First-principles data

According to r2SCAN, Ba2LaTaSe6 (R-3) has a directionally averaged hole effective mass (harmonic mean) of 0.372 m_e.
According to PBEsol, ordered Ba$_{3.5}$Ca$_{0.5}$Cd (P1) has an electronic DOS in a window of about ±0.4 eV centered on the Fermi energy of 1.261 states/eV per atom, a polycrystalline shear modulus in the Voigt-Reuss-Hill approximation of 8.44 GPa, an E$_{VRH}$ of 20.74 GPa, a frequency of the highest optical mode at Γ in the computed cell of 124.6 1/cm, an energy relative to the composition-weighted average of Ca$_{4}$Cd and Ba$_{4}$Cd in their I4/m forms of 6.527 meV atom⁻¹ and a Voigt-Reuss-Hill Poisson ratio ν$_{VRH}$ of 0.228.
According to MACE-MPA-0 (machine-learned potential), TaAu (P4/nmm) has an E$_{form}$ of -0.10 eV atom⁻¹.
At the PET-MAD-S 1.6 (machine-learned potential) level, MoAs$_{2}$ (C2/m) shows an average volume per atom of 17.2 Å^3/atom. When MoAs2 (C2) is measured, the volume is 16.77 Å³/atom (diffraction).